Relaxed structures from a DFT study of Ir on Be's site in BeO (P63mc)

They can include metastable forms and reference structures, such as a clean host or a free molecule. Learned potentials proposed many of the starting structures, and made any amorphous part.

A periodic cell (Be111IrO112, atomic moments summing to 2.7 μB), relaxed in r2SCAN:
224
Lattice="-1.3454 11.6517 -4.3705 -9.4179 6.991 4.3705 9.4179 -2.3303 8.741" pbc="T T T"
O -1.345 8.55 -2.721
O -2.699 10.875 -2.715
O 0.009 10.874 -2.715
O -4.04 13.198 -2.714
Be -1.346 10.104 -2.182
Be -2.727 12.407 -2.095
O 0.001 3.486 -0.665
O -1.382 5.514 -0.535
O -2.699 7.791 -0.535
O 0.001 7.79 -0.533
O -4.041 10.097 -0.531
O -1.346 10.108 -0.527
O 1.35 10.097 -0.531
O -5.385 12.425 -0.531
O -2.726 12.408 -0.462
O -6.711 14.74 -0.535
Ir 0.002 1.555 0.01
Be -1.374 3.974 -0.006
Be -2.709 6.249 0.004
Be 0.001 6.245 -0.003
Be -4.039 8.551 0
Be -1.347 8.556 0.001
Be 1.352 8.551 0.002
Be -5.379 10.876 0.001
Be -2.698 10.864 0.029
Be 0.007 10.863 0.028
Be -6.723 13.199 -0.001
Be -4.049 13.204 0.028
Be -1.345 13.204 0.017
Be -8.052 15.502 0.003
Be -5.373 15.529 0
Be -9.355 17.795 -0.007
O -4.024 8.549 1.649
O -6.695 8.557 1.615
O -8.046 10.897 1.615
O 2.677 10.878 1.648
O -6.717 13.214 1.648
O -5.378 15.539 1.65
O -4.031 3.881 1.651
O -1.34 3.893 1.658
O 1.342 3.891 1.658
O -5.378 6.212 1.654
O -2.693 6.222 1.657
O 0.002 6.22 1.652
O 2.696 6.219 1.658
O -1.341 8.546 1.653
O 1.347 8.545 1.654
O 4.036 8.547 1.654
O -5.373 10.88 1.652
O -2.689 10.868 1.671
O -0.003 10.866 1.67
O -9.418 13.209 1.652
O -4.041 13.211 1.67
O -1.346 13.204 1.666
O -8.067 15.529 1.656
O 0.001 1.554 2.043
Be -2.685 3.105 2.189
Be 2.686 3.102 2.19
Be -4.03 5.435 2.188
Be 1.348 5.448 2.191
Be 4.033 5.429 2.187
Be -1.345 5.45 2.192
Be -5.357 7.768 2.182
Be -2.683 7.773 2.189
Be 0.002 7.771 2.188
Be 2.69 7.769 2.19
Be -6.72 10.102 2.17
Be -4.034 10.098 2.193
Be -1.346 10.095 2.199
Be 1.34 10.097 2.193
Be 4.014 10.102 2.182
Be -5.381 12.431 2.192
Be -2.692 12.428 2.192
Be 0 12.427 2.192
Be -8.059 12.45 2.182
Be -9.417 14.765 2.187
Be -6.719 14.763 2.189
Be -4.04 14.761 2.195
Be -8.062 17.082 2.19
Be 1.383 0.754 2.276
Be 0.001 3.149 2.277
O -7.745 7.579 3.705
O 6.401 9.91 3.706
O 4.043 0.777 3.839
O -2.682 3.103 3.844
O 2.684 3.099 3.844
O 5.379 3.106 3.836
O -6.68 5.367 3.835
O -4.017 5.428 3.837
O -1.342 5.443 3.843
O 1.346 5.44 3.842
O 4.023 5.415 3.837
O 5.337 7.697 3.834
O -5.297 7.763 3.835
O -2.667 7.77 3.84
O 0.002 7.767 3.839
O 2.676 7.76 3.839
O -6.727 10.098 3.828
O -4.032 10.101 3.842
O -1.349 10.098 3.846
O 1.324 10.097 3.841
O 3.955 10.095 3.834
O -5.378 12.43 3.841
O -2.69 12.428 3.841
O -0.001 12.427 3.841
O -8.035 12.503 3.836
O -6.713 14.779 3.839
O -4.04 14.758 3.837
O 1.381 0.756 3.909
O 0.001 3.146 3.911
Be 4.036 -0.775 4.37
Be 2.705 1.551 4.399
Be 5.383 1.556 4.369
Be -1.351 3.897 4.4
Be 1.353 3.895 4.399
Be 4.03 3.873 4.372
Be -5.356 6.2 4.366
Be -2.681 6.217 4.372
Be 0.003 6.216 4.375
Be 2.688 6.21 4.372
Be 5.364 6.18 4.372
Be -6.635 8.525 4.364
Be -3.999 8.547 4.375
Be -1.335 8.546 4.375
Be 1.34 8.544 4.373
Be 4.015 8.532 4.365
Be 6.666 8.474 4.363
Be -5.377 10.877 4.371
Be -2.691 10.877 4.374
Be -0.009 10.876 4.374
Be 2.655 10.876 4.375
Be 5.292 10.858 4.364
Be -8.042 10.964 4.365
Be -6.706 13.237 4.376
Be -4.034 13.203 4.371
Be -1.345 13.202 4.371
Be 1.345 13.203 4.371
Be -5.376 15.546 4.372
Be -2.689 15.523 4.354
O 6.697 -0.763 5.986
O 2.695 1.557 6.04
O 5.376 1.559 6.021
O -1.352 3.891 6.042
O 1.353 3.889 6.041
O 4.035 3.882 6.023
O 6.718 3.895 6.016
O -5.376 6.213 6.02
O -2.687 6.217 6.023
O 0.001 6.215 6.027
O 2.69 6.213 6.023
O 5.377 6.209 6.023
O -6.723 8.536 6.027
O -4.028 8.546 6.025
O -1.34 8.544 6.024
O 1.344 8.544 6.023
O 4.034 8.543 6.017
O -5.387 10.868 6.022
O -2.693 10.872 6.023
O -0.002 10.873 6.022
O 2.685 10.872 6.024
O -4.04 13.191 6.018
O -1.345 13.195 6.022
O 1.35 13.191 6.018
O -2.695 15.503 5.986
Be 6.723 0.782 6.541
Be 2.691 7.768 6.55
Be -1.344 14.751 6.54
Be 4.036 0.778 6.561
Be 0 3.107 6.556
Be 2.696 3.107 6.565
Be 5.379 3.111 6.556
Be 8.06 3.129 6.552
Be -4.033 5.438 6.553
Be -1.344 5.443 6.564
Be 1.346 5.441 6.563
Be 4.036 5.433 6.555
Be 6.724 5.445 6.555
Be -5.369 7.764 6.559
Be -2.687 7.77 6.553
Be 0.002 7.767 6.558
Be 5.373 7.761 6.559
Be -4.037 10.097 6.557
Be -1.346 10.1 6.553
Be 1.342 10.099 6.556
Be 4.026 10.093 6.559
Be -2.692 12.423 6.555
Be 0.001 12.423 6.556
Be 2.696 12.421 6.556
Be -4.047 14.737 6.552
O 4.033 0.778 8.21
O 6.729 0.779 8.199
O 0.001 3.1 8.198
O 2.696 3.104 8.207
O 5.377 3.112 8.209
O -4.036 5.441 8.2
O -1.342 5.441 8.216
O 1.345 5.44 8.215
O 4.039 5.434 8.202
O -2.693 7.774 8.194
O 0.001 7.767 8.211
O 2.697 7.771 8.193
O -1.346 10.103 8.199
O 1.345 10.102 8.201
O -2.692 12.422 8.205
O 0.003 12.421 8.208
O -1.345 14.758 8.198
Be 5.377 1.558 8.74
Be 1.347 3.871 8.725
Be 4.034 3.884 8.743
Be -2.7 6.224 8.723
Be 0.002 6.216 8.746
Be 2.703 6.221 8.723
Be -1.355 8.553 8.723
Be 1.358 8.552 8.722
Be -2.693 10.874 8.738
Be -0.001 10.872 8.739
Be -1.345 13.198 8.738
O 1.352 3.851 10.357
O 0.001 6.215 10.432
O -1.37 8.568 10.356
Be 2.703 3.085 10.923
Be -1.416 5.397 10.864
Be 1.418 5.396 10.863
Be 0.001 7.852 10.864

A periodic cell (Be111IrO112, charge +2, atomic moments summing to 0.9 μB), relaxed in r2SCAN:
224
Lattice="-1.3454 11.6517 -4.3705 -9.4179 6.991 4.3705 9.4179 -2.3303 8.741" pbc="T T T"
O -1.346 8.541 -2.719
O -2.7 10.853 -2.709
O -0.004 10.869 -2.714
O -4.045 13.193 -2.718
Be -1.348 10.082 -2.162
Be -2.736 12.392 -2.135
O 0.079 3.493 -0.595
O -1.362 5.505 -0.535
O -2.698 7.785 -0.532
O 0.003 7.792 -0.533
O -4.041 10.097 -0.529
O -1.348 10.102 -0.528
O 1.346 10.106 -0.533
O -5.381 12.424 -0.533
O -2.697 12.421 -0.521
O -6.717 14.754 -0.539
Ir -0.107 1.615 -0.258
Be -1.394 4.032 0.046
Be -2.708 6.254 0.008
Be 0.015 6.263 0.006
Be -4.038 8.549 0.004
Be -1.346 8.554 0.008
Be 1.352 8.558 0.004
Be -5.376 10.876 0.004
Be -2.693 10.866 0.016
Be -0.001 10.87 0.013
Be -6.719 13.208 -0.003
Be -4.04 13.204 0.012
Be -1.345 13.201 0.014
Be -8.057 15.508 0.003
Be -9.39 17.743 0.044
O -4.026 3.878 1.646
O -6.721 8.551 1.638
O -8.041 10.903 1.617
O 2.681 10.873 1.649
O -6.712 13.22 1.645
O -5.375 15.54 1.646
O -0.019 1.563 1.745
O -1.339 3.898 1.655
O 1.359 3.9 1.665
O -5.381 6.212 1.654
O -2.691 6.221 1.657
O 0.005 6.221 1.655
O 2.699 6.22 1.658
O -4.034 8.546 1.653
O -1.344 8.546 1.655
O 1.346 8.546 1.654
O 4.038 8.541 1.654
O -5.377 10.877 1.654
O -2.691 10.873 1.656
O -0.004 10.874 1.654
O -9.412 13.211 1.654
O -4.032 13.205 1.652
O -1.343 13.202 1.652
O -8.067 15.537 1.651
Be 1.38 0.754 2.224
Be -2.693 3.108 2.2
Be 2.703 3.111 2.208
Be 0.008 3.162 2.235
Be -4.03 5.438 2.188
Be 4.035 5.426 2.189
Be -1.344 5.467 2.203
Be 1.353 5.463 2.205
Be -5.356 7.765 2.18
Be -2.686 7.776 2.189
Be 0.001 7.777 2.19
Be 2.685 7.768 2.189
Be -6.709 10.112 2.175
Be -4.03 10.1 2.188
Be -1.346 10.098 2.19
Be 1.334 10.097 2.186
Be 3.996 10.088 2.175
Be -5.373 12.435 2.185
Be -2.688 12.425 2.188
Be 0.002 12.423 2.189
Be -8.046 12.474 2.179
Be -9.412 14.768 2.189
Be -6.715 14.77 2.186
Be -4.04 14.754 2.182
Be -8.06 17.08 2.198
O 1.348 0.774 3.844
O 4.04 0.776 3.841
O -2.685 3.103 3.835
O 2.688 3.097 3.845
O 5.382 3.098 3.84
O -6.712 5.412 3.835
O -4.03 5.434 3.835
O -1.342 5.439 3.845
O 1.34 5.435 3.849
O 4.021 5.406 3.839
O -7.89 7.66 3.808
O 5.333 7.683 3.835
O -5.354 7.767 3.836
O -2.683 7.768 3.838
O -0.003 7.764 3.844
O 2.675 7.754 3.839
O 6.432 9.835 3.774
O -6.723 10.106 3.841
O -4.031 10.098 3.838
O -1.348 10.097 3.838
O 1.327 10.095 3.837
O 3.971 10.08 3.833
O -5.373 12.434 3.837
O -2.685 12.426 3.836
O 0.005 12.426 3.838
O -8.025 12.513 3.837
O -6.712 14.787 3.836
O -4.036 14.757 3.829
O 0.002 3.112 3.851
Be -2.689 15.501 4.344
Be 4.033 -0.775 4.371
Be 2.696 1.549 4.384
Be 5.381 1.553 4.373
Be -4.031 3.882 4.37
Be -1.349 3.884 4.378
Be 1.353 3.881 4.381
Be 4.034 3.866 4.378
Be -5.364 6.204 4.375
Be -2.691 6.217 4.368
Be 0 6.217 4.372
Be 2.689 6.203 4.37
Be 5.356 6.155 4.376
Be 6.661 8.363 4.418
Be -4.008 8.548 4.374
Be -1.344 8.548 4.367
Be 1.339 8.543 4.366
Be 4.005 8.509 4.373
Be -6.609 8.579 4.415
Be 5.23 10.844 4.414
Be -5.349 10.89 4.374
Be -2.685 10.875 4.371
Be -0.009 10.873 4.371
Be 2.648 10.87 4.375
Be -7.949 11.023 4.42
Be -4.027 13.2 4.366
Be -1.341 13.192 4.367
Be 1.346 13.199 4.369
Be -6.69 13.256 4.377
Be -5.374 15.545 4.367
O 6.704 -0.781 6
O 2.696 1.548 6.028
O 5.393 1.545 6.033
O -1.345 3.882 6.023
O 1.35 3.879 6.027
O 4.039 3.871 6.028
O 6.723 3.889 6.02
O -5.382 6.215 6.021
O -2.691 6.215 6.02
O 0.001 6.212 6.048
O 2.693 6.206 6.024
O 5.375 6.201 6.026
O -6.725 8.546 6.028
O -4.034 8.542 6.022
O -1.344 8.545 6.022
O 1.346 8.544 6.022
O 4.033 8.536 6.02
O -5.381 10.868 6.021
O -2.691 10.869 6.022
O -0.001 10.873 6.022
O 2.688 10.871 6.022
O -4.039 13.185 6.016
O -1.342 13.196 6.022
O 1.351 13.198 6.019
O -2.697 15.494 5.987
Be 6.735 0.773 6.537
Be 0.003 3.097 6.55
Be 8.064 3.148 6.547
Be -1.367 5.424 6.521
Be 1.367 5.421 6.524
Be -2.69 7.77 6.548
Be 0.001 7.793 6.521
Be 2.69 7.762 6.549
Be -4.061 14.713 6.548
Be -1.348 14.732 6.544
Be 4.038 0.771 6.557
Be 2.698 3.095 6.558
Be 5.385 3.104 6.557
Be -4.037 5.436 6.551
Be 4.038 5.422 6.559
Be 6.722 5.439 6.56
Be 5.362 7.745 6.573
Be -5.365 7.761 6.569
Be -4.031 10.094 6.559
Be -1.346 10.103 6.551
Be 1.341 10.102 6.552
Be 4.014 10.082 6.57
Be -2.691 12.415 6.553
Be 0.004 12.419 6.553
Be 2.693 12.421 6.556
O 6.806 0.732 8.215
O 4.05 0.772 8.21
O 0.005 3.099 8.198
O 2.694 3.103 8.209
O 5.391 3.098 8.213
O -4.034 5.442 8.201
O -1.343 5.436 8.215
O 1.341 5.437 8.22
O 4.036 5.431 8.209
O -2.689 7.768 8.201
O 0.003 7.766 8.216
O 2.697 7.765 8.198
O -1.342 10.098 8.203
O 1.349 10.101 8.2
O -2.692 12.414 8.207
O 0.005 12.422 8.207
O -1.35 14.747 8.211
Be -0.003 6.216 8.426
Be 1.346 3.857 8.725
Be 4.037 3.879 8.742
Be -2.712 6.225 8.719
Be 2.711 6.223 8.725
Be -1.362 8.56 8.719
Be 1.375 8.561 8.715
Be -2.693 10.867 8.739
Be 0.004 10.872 8.738
Be -1.344 13.166 8.745
Be 5.369 1.56 8.752
O 1.343 3.872 10.378
O -1.352 8.568 10.371
O -0.034 6.233 10.75
Be -1.472 5.342 10.833
Be 1.428 5.388 10.848
Be 0.019 7.925 10.834
Be 2.706 3.084 10.92

A periodic cell (Be111IrO112, charge -5), relaxed in r2SCAN with forces of up to 0.15 eV/Å left:
224
Lattice="-1.3454 11.6517 -4.3705 -9.4179 6.991 4.3705 9.4179 -2.3303 8.741" pbc="T T T"
O -1.346 8.541 -2.712
O -2.703 10.843 -2.714
O 0.015 10.835 -2.704
O -4.079 13.2 -2.709
Be -2.502 12.543 -2.638
Be -1.346 10.137 -2.158
O -0.049 3.69 -0.862
O -1.389 5.666 -0.565
O -2.719 7.824 -0.522
O 0.014 7.821 -0.519
O -4.054 10.093 -0.517
O -1.348 10.107 -0.499
O 1.363 10.091 -0.507
O -5.405 12.425 -0.51
O -6.716 14.731 -0.518
O -2.781 12.376 -0.179
Ir 0.017 1.569 0.001
Be -2.683 6.248 0.01
Be -0.017 6.215 -0.014
Be -4.043 8.564 0.018
Be -1.346 8.564 0.009
Be 1.353 8.556 0.012
Be -5.364 10.888 0.011
Be -6.724 13.196 0.021
Be -8.058 15.517 0.019
Be -5.369 15.521 0.015
Be -1.258 3.402 0.1
Be -2.698 10.887 0.068
Be 0.005 10.889 0.063
Be -4.029 13.19 0.075
O -6.682 8.578 1.577
O -8.021 10.898 1.562
O -9.415 13.206 1.645
O -4.037 3.879 1.668
O -1.373 3.896 1.689
O 1.364 3.928 1.694
O -5.386 6.202 1.656
O -2.702 6.225 1.672
O 0 6.22 1.67
O 2.703 6.23 1.684
O -4.029 8.546 1.657
O -1.339 8.528 1.672
O 1.358 8.539 1.675
O 4.042 8.556 1.668
O -2.689 10.812 1.746
O 0 10.814 1.741
O -5.364 10.888 1.659
O 2.681 10.883 1.667
O -6.731 13.21 1.667
O -4.09 13.235 1.747
O -8.07 15.522 1.672
O -5.402 15.544 1.67
Be 1.139 0.867 1.777
Be 0.018 2.889 1.771
O -1.345 13.194 1.84
Be -2.659 3.08 2.227
Be 2.649 3.095 2.232
Be -4.032 5.432 2.202
Be -1.339 5.408 2.177
Be 1.332 5.426 2.205
Be 4.03 5.428 2.2
Be -5.378 7.763 2.243
Be -2.693 7.764 2.201
Be 0.003 7.754 2.192
Be 2.7 7.769 2.205
Be -6.72 10.102 2.167
Be -4.038 10.085 2.22
Be -1.346 10.077 2.232
Be 1.345 10.092 2.218
Be 4.037 10.114 2.209
Be -8.081 12.424 2.233
Be -5.393 12.434 2.226
Be -2.684 12.43 2.153
Be -0.009 12.432 2.155
Be -9.421 14.761 2.206
Be -6.734 14.758 2.208
Be -4.061 14.768 2.226
Be -8.086 17.105 2.204
O -0.018 1.546 2.587
O -7.642 7.512 3.555
O 6.333 9.861 3.563
O 5.379 3.107 3.842
O -6.679 5.343 3.845
O -4.012 5.402 3.848
O -5.209 7.695 3.809
O 5.343 7.689 3.841
O -6.717 10.141 3.794
O 3.949 10.093 3.844
O -8.031 12.544 3.85
O 4.054 0.781 3.854
O -2.694 3.093 3.878
O 2.692 3.107 3.883
O 4.029 5.416 3.853
O -1.348 5.452 3.855
O 1.358 5.458 3.868
O -2.646 7.773 3.852
O 0.013 7.77 3.853
O 2.689 7.765 3.852
O -4.045 10.094 3.867
O -1.346 10.091 3.883
O 1.337 10.091 3.868
O -5.386 12.429 3.873
O -2.71 12.415 3.877
O 0.022 12.415 3.876
O -6.706 14.784 3.861
O -4.053 14.762 3.866
Be -0.008 1.546 4.133
O 1.427 0.726 4.174
O 0.002 3.199 4.185
Be -1.345 13.2 4.33
Be 4.023 -0.76 4.38
Be 2.679 1.538 4.433
Be 5.371 1.556 4.371
Be -1.333 3.879 4.424
Be 1.331 3.88 4.434
Be 4.023 3.872 4.387
Be -5.384 6.226 4.356
Be -2.688 6.21 4.363
Be 0 6.197 4.371
Be 2.693 6.212 4.378
Be 5.376 6.202 4.383
Be -8.111 6.259 4.363
Be -4.041 8.524 4.374
Be -1.334 8.54 4.381
Be 1.354 8.542 4.377
Be 4.054 8.546 4.367
Be 6.797 8.592 4.363
Be -8.163 10.748 4.378
Be -5.41 10.859 4.387
Be -2.708 10.874 4.38
Be -0.001 10.879 4.381
Be 2.684 10.875 4.396
Be -6.73 13.219 4.398
Be -4.04 13.196 4.385
Be 1.351 13.199 4.387
Be -5.378 15.551 4.391
Be -7.174 8.714 4.474
O 5.374 1.568 6.021
O 4.052 3.894 6.036
O 6.712 3.901 6.013
O -5.389 6.215 6.032
O -2.704 6.227 6.022
O 0 6.215 6.028
O 2.704 6.226 6.028
O 5.379 6.212 6.032
O -1.341 8.545 6.027
O 1.349 8.545 6.023
O 4.04 8.548 6.024
O -4.036 8.55 6.031
O -5.387 10.873 6.043
O -2.698 10.868 6.036
O -0.001 10.869 6.033
O 2.682 10.872 6.043
O -4.041 13.194 6.036
O -1.346 13.178 6.011
O 1.351 13.188 6.036
O -2.685 15.487 5.95
O 2.739 1.58 6.108
O -1.402 3.913 6.1
O 1.402 3.915 6.103
O -6.712 8.559 6.064
Be 6.727 0.792 6.531
Be -0.001 3.087 6.502
Be -5.42 7.774 6.549
Be -2.71 7.775 6.54
Be 0.002 7.767 6.548
Be 2.711 7.777 6.546
Be -1.341 14.744 6.517
Be 4.044 0.788 6.59
Be 2.713 3.113 6.595
Be 5.392 3.116 6.569
Be 8.074 3.112 6.62
Be -4.058 5.445 6.552
Be -1.363 5.442 6.563
Be 1.36 5.442 6.569
Be 4.051 5.44 6.563
Be 6.728 5.448 6.573
Be 5.401 7.791 6.571
Be -4.053 10.093 6.56
Be -1.35 10.104 6.553
Be 1.348 10.105 6.561
Be 4.062 10.098 6.58
Be -2.692 12.426 6.558
Be 0.001 12.428 6.56
Be 2.701 12.424 6.573
Be -4.025 14.757 6.582
O 4.043 0.777 8.238
O 6.682 0.766 8.163
O -0.001 3.119 8.202
O 2.708 3.105 8.23
O 5.377 3.117 8.217
O -4.043 5.444 8.202
O 4.038 5.434 8.202
O -1.356 5.455 8.197
O 1.354 5.454 8.199
O -2.702 7.781 8.169
O 0 7.785 8.177
O 2.704 7.779 8.174
O -1.351 10.111 8.188
O 1.34 10.107 8.196
O -2.691 12.415 8.21
O 0 12.411 8.212
O -1.339 14.711 8.156
Be 6.762 -0.788 8.724
Be -1.338 3.87 8.711
Be 1.341 3.868 8.711
Be -2.71 6.235 8.711
Be 0 6.225 8.713
Be 2.711 6.232 8.72
Be -1.369 8.561 8.703
Be 1.367 8.557 8.709
Be -1.343 13.206 8.745
Be 5.41 1.557 8.757
Be 4.04 3.884 8.763
Be -2.695 10.877 8.753
Be -0.003 10.873 8.754
O 1.343 3.831 10.317
O -2.733 6.247 10.315
O -0.001 6.224 10.31
O -1.409 8.574 10.289
Be -1.39 5.413 10.827
Be 1.408 5.408 10.832
Be -0.011 7.855 10.819
Be 2.688 3.103 10.957

A periodic cell (Be111IrO112, charge -4, atomic moments summing to 0.8 μB), relaxed in r2SCAN:
224
Lattice="-1.3454 11.6517 -4.3705 -9.4179 6.991 4.3705 9.4179 -2.3303 8.741" pbc="T T T"
O -2.694 10.864 -2.751
O -1.344 8.548 -2.716
O 0.017 10.863 -2.701
O -4.082 13.207 -2.71
Be -2.566 12.543 -2.624
Be -1.349 10.133 -2.178
O -0.039 3.681 -0.82
O -1.391 5.643 -0.562
O -2.715 7.823 -0.529
O 0.012 7.817 -0.525
O -4.048 10.098 -0.53
O -1.344 10.115 -0.517
O 1.371 10.08 -0.517
O -5.405 12.422 -0.517
O -6.715 14.729 -0.522
O -2.779 12.384 -0.246
Ir -0.034 1.703 -0.027
Be -2.686 6.25 0.008
Be -0.018 6.218 -0.014
Be 1.359 8.546 0.008
Be -4.043 8.565 0.012
Be -1.347 8.564 0.001
Be -5.37 10.883 0.008
Be -6.724 13.191 0.017
Be -8.052 15.503 0.013
Be -5.368 15.521 0.011
Be -1.316 3.5 0.099
Be -2.701 10.892 0.053
Be 0.019 10.86 0.053
Be -4.037 13.189 0.059
O -6.691 8.564 1.602
O -8.029 10.888 1.579
O -9.414 13.204 1.647
O -4.043 3.883 1.664
O -1.385 3.918 1.699
O 1.376 3.945 1.701
O -5.386 6.202 1.653
O -2.705 6.233 1.669
O 0 6.227 1.666
O 2.706 6.234 1.679
O -1.336 8.54 1.661
O 1.358 8.544 1.668
O -4.028 8.551 1.651
O 4.046 8.554 1.662
O -2.686 10.826 1.723
O 0.005 10.844 1.701
O -5.364 10.883 1.656
O 2.685 10.881 1.657
O -6.727 13.208 1.662
O -4.076 13.227 1.727
O -8.068 15.521 1.665
O -5.396 15.542 1.665
Be 0.025 2.937 1.772
O -1.329 13.188 1.775
Be -2.675 12.432 2.147
Be -2.673 3.095 2.224
Be 2.664 3.118 2.233
Be -4.033 5.436 2.198
Be -1.344 5.428 2.184
Be 1.336 5.443 2.208
Be 4.032 5.429 2.194
Be -5.375 7.765 2.242
Be -2.693 7.772 2.196
Be 0.003 7.761 2.187
Be 2.702 7.772 2.199
Be -6.72 10.095 2.178
Be -4.035 10.088 2.212
Be -1.345 10.086 2.216
Be 1.349 10.097 2.206
Be 4.042 10.111 2.205
Be -8.073 12.421 2.225
Be -5.387 12.43 2.218
Be -0.014 12.435 2.191
Be -9.419 14.757 2.203
Be -6.726 14.753 2.203
Be -4.051 14.764 2.215
Be -8.07 17.086 2.196
Be 1.357 0.766 2.299
O -0.002 1.52 2.481
O -7.71 7.515 3.635
O 6.347 9.826 3.609
O 4.07 0.776 3.845
O 5.383 3.106 3.839
O -6.68 5.342 3.845
O -4.01 5.402 3.845
O 4.026 5.409 3.848
O -5.216 7.695 3.808
O 5.333 7.668 3.832
O -2.645 7.776 3.845
O 0.013 7.773 3.846
O 2.687 7.766 3.847
O -6.709 10.14 3.808
O 3.952 10.096 3.839
O -8.027 12.539 3.849
O -2.693 3.095 3.872
O 2.695 3.102 3.881
O -1.345 5.457 3.855
O 1.355 5.461 3.865
O -4.036 10.096 3.858
O -1.34 10.095 3.866
O 1.333 10.096 3.854
O -5.379 12.429 3.865
O -2.7 12.419 3.863
O 0.014 12.418 3.869
O -6.702 14.781 3.853
O -4.046 14.76 3.857
O 1.48 0.697 3.979
Be -0.055 1.572 4.079
O 0.001 3.189 4.109
Be 6.709 8.497 4.327
Be -1.348 13.201 4.345
Be 4.041 -0.77 4.374
Be 2.714 1.54 4.423
Be 5.385 1.554 4.367
Be -1.33 3.883 4.407
Be 1.327 3.884 4.418
Be 4.027 3.87 4.386
Be -8.036 6.193 4.36
Be -5.37 6.23 4.352
Be -2.685 6.215 4.362
Be 0 6.206 4.373
Be 2.691 6.213 4.376
Be 5.368 6.181 4.381
Be -4.039 8.524 4.364
Be -1.332 8.543 4.375
Be 1.351 8.544 4.374
Be 4.042 8.549 4.362
Be -8.129 10.802 4.385
Be -5.397 10.858 4.382
Be -2.7 10.875 4.372
Be -0.001 10.877 4.381
Be 2.682 10.876 4.386
Be -6.722 13.221 4.393
Be -4.035 13.195 4.375
Be 1.347 13.201 4.385
Be -5.371 15.548 4.384
Be -7.222 8.729 4.512
O 5.368 1.569 6.014
O 4.046 3.89 6.034
O 6.714 3.899 6.011
O -5.385 6.215 6.028
O -2.699 6.224 6.019
O 0.003 6.215 6.026
O 2.704 6.224 6.024
O 5.382 6.214 6.028
O -4.031 8.549 6.027
O -1.339 8.544 6.023
O 1.351 8.544 6.021
O 4.042 8.548 6.018
O -5.383 10.87 6.041
O -2.693 10.867 6.03
O 0 10.867 6.03
O 2.681 10.872 6.035
O -4.038 13.189 6.029
O -1.343 13.18 6.018
O 1.349 13.186 6.032
O -2.681 15.485 5.958
O 2.713 1.562 6.07
O -1.387 3.903 6.08
O 1.389 3.906 6.082
O -6.731 8.558 6.088
Be 6.723 0.792 6.531
Be 0.003 3.082 6.505
Be -4.047 5.443 6.55
Be -5.393 7.778 6.538
Be -2.699 7.771 6.541
Be 0.005 7.766 6.549
Be 2.709 7.773 6.548
Be -1.336 14.747 6.526
Be 4.04 0.783 6.577
Be 2.703 3.11 6.581
Be 5.389 3.116 6.567
Be 8.07 3.113 6.61
Be -1.356 5.436 6.558
Be 1.36 5.438 6.563
Be 4.047 5.441 6.564
Be 6.728 5.446 6.569
Be 5.399 7.794 6.562
Be -4.045 10.093 6.557
Be -1.347 10.099 6.554
Be 1.349 10.1 6.56
Be 4.051 10.099 6.573
Be -2.69 12.422 6.555
Be 0.002 12.422 6.561
Be 2.7 12.422 6.568
Be -4.028 14.749 6.561
O 4.028 0.78 8.224
O 6.654 0.786 8.159
O 0.004 3.108 8.199
O 2.704 3.101 8.219
O 5.372 3.123 8.213
O -4.034 5.441 8.2
O -1.352 5.445 8.19
O 1.36 5.443 8.192
O 4.039 5.436 8.203
O -2.693 7.775 8.174
O 0.004 7.777 8.179
O 2.703 7.772 8.181
O -1.347 10.105 8.191
O 1.342 10.1 8.197
O -2.69 12.413 8.208
O 0.002 12.408 8.213
O -1.337 14.722 8.177
Be 6.77 -0.772 8.716
Be -1.335 3.869 8.714
Be 1.344 3.87 8.717
Be -2.696 6.227 8.718
Be 0.006 6.212 8.707
Be 2.706 6.223 8.733
Be 1.365 8.548 8.719
Be -1.358 8.553 8.711
Be -2.691 10.872 8.749
Be -1.341 13.2 8.742
Be 5.385 1.565 8.75
Be 4.038 3.887 8.758
Be -0.001 10.865 8.754
O 1.35 3.834 10.333
O -2.72 6.241 10.331
O 0.008 6.198 10.297
O -1.399 8.566 10.306
Be -0.014 7.819 10.843
Be 2.695 3.097 10.942
Be -1.375 5.413 10.86
Be 1.4 5.404 10.873
